DFT results

According to MACE-MPA-0 (machine-learned potential), TaRuGe (space group P4/nmm, #129) has a stiffness matrix element C11 of 132.2 GPa, a stiffness matrix element C12 of 198.8 GPa, a stiffness matrix element C13 of 141.7 GPa, a stiffness matrix element C33 of 393.2 GPa and a stiffness matrix element C44 of 13.04 GPa.

According to SevenNet-l3i5 (machine-learned potential), EuLiO2 (space group R-3m, #166) has a stiffness matrix element C11 of 131.8 GPa, a stiffness matrix element C12 of 50.24 GPa, a stiffness matrix element C13 of 32.52 GPa, a stiffness matrix element C33 of 165.4 GPa and a stiffness matrix element C44 of -2.19 GPa.

According to PET-OMat-S (machine-learned potential), AuAgSn2In2 (space group P-6m2, #187) has a stiffness matrix element C11 of 68.34 GPa, a stiffness matrix element C12 of 70.92 GPa, a stiffness matrix element C13 of 35.37 GPa, a stiffness matrix element C33 of 77.11 GPa and a stiffness matrix element C44 of 4.89 GPa.

According to PBEsol, Ni (space group Im-3m) (remark: doubtful: the cell is unstable against strain in DFT) has a stiffness matrix element C11 of 169.3 GPa, a stiffness matrix element C12 of 246.0 GPa and a stiffness matrix element C44 of 173.2 GPa.

According to PBEsol, Ta4Al3Ru (space group Im-3m, #229) (remark: doubtful: the cell is unstable against strain in DFT) has a stiffness matrix element C11 of 124.6 GPa, a stiffness matrix element C12 of 219.0 GPa and a stiffness matrix element C44 of 48.23 GPa.

According to rev-vdW-DF2, PbSnSe2 (space group P4mm, #99) (remark: doubtful: the cell is unstable against strain in DFT) has a stiffness matrix element C11 of 21.54 GPa, a stiffness matrix element C12 of 76.92 GPa, a stiffness matrix element C13 of 16.59 GPa, a stiffness matrix element C33 of 32.71 GPa and a stiffness matrix element C44 of 2.57 GPa.

At the PET-OMat-S (machine-learned potential) level, Ni2AgAl (space group Fm-3m, #225) shows a stiffness matrix element C11 of 138.2 GPa, a stiffness matrix element C12 of 154.3 GPa and a stiffness matrix element C44 of 63.75 GPa.

At the MACE-MPA-0 (machine-learned potential) level, MnPtNiGa (space group F-43m) shows a stiffness matrix element C11 of 159.0 GPa, a stiffness matrix element C12 of 175.0 GPa and a stiffness matrix element C44 of 79.39 GPa.

At the PET-OMat-S (machine-learned potential) level, KGaSe2 (space group I-42d, #122) shows a stiffness matrix element C11 of 55.29 GPa, a stiffness matrix element C12 of 18.86 GPa, a stiffness matrix element C13 of 17.78 GPa, a stiffness matrix element C33 of 21.11 GPa and a stiffness matrix element C44 of 12.93 GPa.

According to PBE, yttrium scandate (space group P3m1, #156) (remark: doubtful: the cell is unstable against strain in DFT) has a stiffness matrix element C11 of 241.0 GPa, a stiffness matrix element C12 of 146.2 GPa, a stiffness matrix element C13 of 89.94 GPa, a stiffness matrix element C33 of 153.4 GPa and a stiffness matrix element C44 of 70.81 GPa.

At the MACE-MPA-0 (machine-learned potential) level, Hg2SbBr (space group P3m1, #156) shows a stiffness matrix element C11 of 18.33 GPa, a stiffness matrix element C12 of 44.39 GPa, a stiffness matrix element C13 of 27.96 GPa, a stiffness matrix element C33 of 54.50 GPa and a stiffness matrix element C44 of -6.05 GPa.

According to PET-OMat-S (machine-learned potential), Pd2Ni2GeSi (space group P-6m2) has a stiffness matrix element C11 of 74.32 GPa, a stiffness matrix element C12 of 369.5 GPa, a stiffness matrix element C13 of 100.8 GPa, a stiffness matrix element C33 of 238.3 GPa and a stiffness matrix element C44 of 22.71 GPa.

According to r2SCAN+rVV10, PbSiN2 (space group P3m1) (remark: doubtful: the cell is unstable against strain in DFT) has a stiffness matrix element C11 of 278.3 GPa, a stiffness matrix element C12 of 88.10 GPa, a stiffness matrix element C13 of 3.86 GPa, a stiffness matrix element C33 of 48.66 GPa and a stiffness matrix element C44 of -9.05 GPa.

Experiment gives Ba (Im-3m) a C11 of 12.6 GPa (single crystal), a C12 of 8 GPa (single crystal) and a C44 of 9.5 GPa (300 K, inelastic neutron scattering). According to SevenNet-0 (machine-learned potential), barium (space group Im-3m, #229) has a stiffness matrix element C11 of -6.71 GPa, a stiffness matrix element C12 of 16.96 GPa and a stiffness matrix element C44 of 16.18 GPa.

According to PBE, lanthanum aluminate (space group P3m1, #156) (remark: doubtful: the cell is unstable against strain in DFT) has a stiffness matrix element C11 of 152.3 GPa, a stiffness matrix element C12 of 116.1 GPa, a stiffness matrix element C13 of 48.50 GPa, a stiffness matrix element C33 of 56.58 GPa and a stiffness matrix element C44 of 28.97 GPa.

At the PBEsol level, Ni3Ga (space group Fm-3m, #225) (remark: doubtful: the cell is unstable against strain in DFT) shows a stiffness matrix element C11 of 177.3 GPa, a stiffness matrix element C12 of 219.0 GPa and a stiffness matrix element C44 of 143.0 GPa.